| formula | space group | system | experiment | theory | remark | result |
|---|---|---|---|---|---|---|
| PdNbSi | P-62m | (10-10) face, 14.8 Å slab | - | HSE12s | - | computed E_gap 0.0 eV |
| MoTa2O6 | P42/mnm | (0 0 1) face, 4.3 Å slab | - | vdW-DF-cx | doubtful: it includes the strain energy of another functional's geometry | surface energy per unit area 2.4 J/m² |
| Ga2BP3 | P3m1 | - | - | DFT-PBEsol | - | CBM effective mass 0.38 m_0 |
| WMo4Ni | P-1 | - | - | DFT-PBEsol | - | Debye temperature (elastic) 380.1 K |
| ZnPdSrGe2 | I-4m2 | neutral strontium self-interstitial, supercell size: 25 atoms | - | DFT-r2SCAN | - | electronic density of states near the Fermi level (within about 0.4 eV) 0.279 states/eV per atom |
| ZnBaGe3 | I4mm | - | - | DFT-r2SCAN | - | lattice parameter a 4.738 Å; unit-cell parameter c 10.05 Å; density 6.193 g/cm3; average distance from each atom to its closest neighbor 2.783 Å; minimum nearest-neighbour distance 2.593 Å |
| HfTi3Ni3Si5 | Pm | - | - | DFT-r2SCAN | - | electronic density of states near the Fermi level (within about 0.4 eV) 0.624 states/eV per atom |
| WNb3C4 | Fmm2 | - | - | DFT-HSE06 | doubtful: it includes the strain energy of another functional's geometry | alloy formation enthalpy from the P-6m2 parent compounds WC and NbC 12.53 meV/atom |
| TiTaCo3Cu | R3m | Mn substituting for Ti, 1 in 4 | - | DFT-HSE06 | - | electronic density of states near the Fermi level (within about 0.4 eV) 0.496 states/eV per atom; DOS spin polarization near EF 3.97 %; net spin magnetization integrated over the cell 16.43 Bohr magnetons; maximum local spin moment 3.898 Bohr magnetons |
| VAgK2Se4 | Fddd | - | volume = 28.67 Å³/atom (diffraction) | DFT-PBEsol | - | volume 28 Å³ per atom |
| SrCu4Sn2 | I4/mcm | (101) surface, 11.2 Å film | - | DFT-r2SCAN | - | electronic density of states near the Fermi level (within about 0.2 eV) 0.369 states/eV per atom |
| CdSe | Pmmn | (1 0 0) face, 6.5 Å slab | bulk CdSe (hexagonal, P63mc): band gap = 1.7 eV | DFT-HSE06 | - | computed minimum direct energy gap 2.300 eV |
| ZnLa2BaO5 | I4/mcm | lead replacing barium, site fraction 1/4 | - | SG4 | doubtful: it includes the strain energy of another functional's geometry | substitutional energy 4.0 eV |
| KCd2Zn2As3 | R-3m | (11-20) surface, 10.5 Å film | - | HSE12 | - | computed minimum direct energy gap 1.078 eV |
| CuYSrS3 | Cmcm | - | - | r2SCAN+rVV10+SOC | - | computed widest DOS gap near the Fermi level EF 1.516 eV; computed HOMO-LUMO gap 1.516 eV |
| Hf2CuSi4 | Cmcm | (001) surface, 7.3 Å film | - | DFT-r2SCAN | - | electronic density of states near the Fermi level (within about 0.2 eV) 0.421 states/eV per atom |
| NiPd2Sc3 | P-3m1 | - | - | DFT-HSE06 | - | electronic density of states near the Fermi level (within about 0.4 eV) 0.528 states/eV per atom |
| CrRh5 | Cmmm | - | - | DFT-PBEsol | - | longitudinal wave speed cL in a polycrystal 6.572 km/s; S-wave velocity of the polycrystalline material 3.822 km/s; Debye temperature (elastic) 534.4 K |
| MoPAs | Cmc21 | - | - | MACE-MPA-0 (machine-learned potential) | - | formation enthalpy -0.4 eV atom⁻¹ |
| SnMn4O8 | C2/m | neutral oxygen vacancy (site 2 of 3), 26-atom supercell, referenced to the pure elements | - | DFT (LDA) | not the ground state; doubtful: it includes the strain energy of another functional's geometry | energy of formation 4.1 eV |
| PbSbO2I | P21/m | (1 1 0) face, 11.0 Å slab | - | HSEsol | - | E_vac − E_CBM 3.3 eV |
| Sn4Ni2Co | R-3m | iron replacing nickel, site fraction 1/8 | - | DFT-PBEsol | - | lattice parameter a 4.057 Å; unit-cell parameter c 26.41 Å; average nearest-neighbor distance at the 8-coordinate dopant site 2.625 Å; relative change in mean atomic volume 0.253 % |
| AlAuTi | I4mm | silicon replacing aluminum, site fraction 1/9 | - | DFT-PBEsol | - | substitutional energy 0.1 eV |
| Pd3As | P1 | phosphorus replacing arsenic, site fraction 1/8 | - | DFT-PBEsol | - | substitutional energy -0.5 eV |